First-principles data

HSE run on Cu2CdSiS4 (I-42m) finished: theoretical least direct gap = 2.33 eV, theoretical band gap with spin-orbit coupling = 2.31 eV [observed: Cu2CdSiS4 (Pmn21): optical gap = 2.52 eV (at an unstated temperature, by diffuse reflectance spectroscopy); Cu2CdSiS4 (wurtz-stannite, Pmn21): band gap = 2.45 eV (300 K, indirect)]
PBE0 run on BaSr2O3 (P-3m1) finished: theoretical least direct gap = 4.90 eV, density = 5.42 g/cm³, energy above competing phases = 20 meV/atom
HSE run on CaCd2Te3 (Cc) finished: theoretical least direct gap = 2.30 eV, theoretical band gap with spin-orbit coupling = 2.05 eV
HSE run on Y3TaO7 (C2221) finished: theoretical least direct gap = 5.43 eV, theoretical band gap with spin-orbit coupling = 5.12 eV
r²SCAN run on BaCdOTe (P63mc) finished: theoretical least direct gap = 2.11 eV
HSE run on Ca6ZrS8 (Fm-3m) finished: theoretical least direct gap = 3.08 eV
HSE run on SrZnB2O5 (C2) finished: theoretical least direct gap = 6.00 eV, density = 3.90 g/cm³, energy above competing phases = 24 meV/atom
HSE run on BiSc3S6 (P21/m) finished: theoretical least direct gap = 2.45 eV
HSE run on scheelite-type KTcO4 (I41/a) finished: theoretical least direct gap = 4.77 eV, theoretical band gap with spin-orbit coupling = 4.77 eV
HSE06+D3 run on HfSnTe4 (Cmc21) finished: theoretical least direct gap = 0.45 eV, density = 7.70 g/cm³, energy above competing phases = 32 meV/atom
r2SCANh run on SrLa2Bi2Mg3O12 (P1) finished: theoretical least direct gap = 3.49 eV, density = 6.73 g/cm³, energy above competing phases = 64 meV/atom
HSEsol run on NaScSnO4 (Pmc21) finished: theoretical least direct gap = 4.74 eV, theoretical band gap with spin-orbit coupling = 4.62 eV, density = 5.11 g/cm³, energy above competing phases = 7 meV/atom
HSE run on Cu2ZnGeTe2S2 (P1) finished: theoretical least direct gap = 1.34 eV, density = 5.30 g/cm³, energy above competing phases = 43 meV/atom
HSE run on SbAs3Te6 (Cm) finished: theoretical least direct gap = 0.75 eV
HSE run on Cd2MoO4(SeO3) (P21) finished: theoretical least direct gap = 5.11 eV, density = 4.68 g/cm³, energy above competing phases = -9 meV/atom
HSE06+D3 run on molybdenum(IV) telluride (P63/mmc) finished: theoretical least direct gap = 1.34 eV, density = 8.48 g/cm³, energy above competing phases = -120 meV/atom [observed: smallest direct gap = 1.06 eV (spectroscopic ellipsometry), density = 7780 kg/m³]